W$_3$MoS$_4$O$_4$ [#6], ε_[100] = -2%, uniaxial / HISS / calculated minimum vertical band gap: 2.074 eV
TlHfS2Cl [P21/m], -3% uniaxial strain along [010] / evGW@r²SCAN / calculated minimum vertical band gap: 2.923 eV
sodium gallate [#122] / HISS / calculated minimum vertical band gap: 5.572 eV
Pb$_2$MgSe$_3$ [#164] / LDA / calculated minimum vertical band gap: 0.305 eV
alpha-lithium oxide, ε_[001] = +0.5%, uniaxial / TASK / calculated minimum vertical band gap: 8.291 eV
gallium(II) sulfide [#166], +0.75% [11-20]/[0001] shear strain / rSCAN / calculated minimum vertical band gap: 2.139 eV [experiment: GaS (3-layer polytype, R-3m): band gap = 2.55 eV (film, room-temperature photoluminescence)]
Al2AsSb [R3m], +1% uniaxial strain along [0001] / TPSSh / calculated minimum vertical band gap: 1.160 eV
HfSiC$_2$ [#156], ε_[0001] = +1%, uniaxial / mBJ / calculated minimum vertical band gap: 1.967 eV